Computed values

At the MACE-MPA-0+D3(BJ) (machine-learned potential) level, CdPb3O4 (P4mm) shows a volume of 19.2 Å³/atom.
At the PBEsol level, ordered Ga0.8Al0.2P (R3m) (sheared by +4.5% between the [11-20] and [1-100] axes) shows a hole mass (harmonic mean over directions) of 0.236 m_e, an energy relative to the unstrained cell of 7.156 meV/atom and a shear stress of 2.520 GPa.
According to PBE, AgLuO2 (I41/amd) has a density of 9.236 g/cm³, a mean distance to the nearest neighbour of 2.271 Å, a lattice constant a of 4.536 Å, a lattice constant c of 11.00 Å and a mean distance from the Lu site to its 6 nearest neighbours of 2.299 Å.
At the PBEsol+D3(BJ) level, BC2N (P2221) (6 GPa) shows a mean electronic relative permittivity of 5.655.
At the PET-OMat-S (machine-learned potential) level, TiWAl2 (Pmmm) shows a formation energy of -0.21 eV/atom.
According to PET-OMAD-S (machine-learned potential), In3AlNSb3 (Pmm2) has a shear modulus (Hill average) of 20.58 GPa and a Young's modulus (Hill average) of 55.07 GPa.
At the SevenNet-0+D3(BJ) (machine-learned potential) level, diantimony tritelluride (R-3m) shows a shear modulus (Hill average) of 12.20 GPa, a Young's modulus (Hill average) of 33.45 GPa, an elastic constant C11 of 62.70 GPa, an elastic constant C12 of 31.09 GPa, an elastic constant C13 of 36.34 GPa and an elastic constant C33 of 56.93 GPa. In the lab, it shows a shear modulus of 18 GPa (polycrystal, 300 K, resonant ultrasound) and a Young's modulus of 45 GPa (polycrystal, 300 K, resonant ultrasound).
At the r2SCAN level, wurtzite cadmium(II) selenide shows a lowest optical phonon at the zone centre (negative if imaginary) of 33.99 cm⁻¹.
According to PBE, kappa-Fe3AlC (Pm-3m) has a volume of 10.7 Å³/atom.
According to WC, an isolated sheet of TiSSe (remark: doubtful) has a work function of 5.60 eV.
At the PBEsol level, PtCuAl4 (Cmmm) (9 GPa) shows a density of states within about 0.2 eV of the Fermi level of 0.322 states/eV per atom.
According to PBEsol, Zr5Al2C3 (R-3m) (under uniaxial strain of -1.6% in the [0001] direction) has a lattice constant a of 3.313 Å, a lattice constant c of 50.61 Å, a density of 5.653 g/cm³, a mean distance to the nearest neighbour of 2.417 Å, a shortest distance from C to its first shell of neighbours of 2.240 Å and a longest distance from C to its first shell of neighbours of 2.364 Å.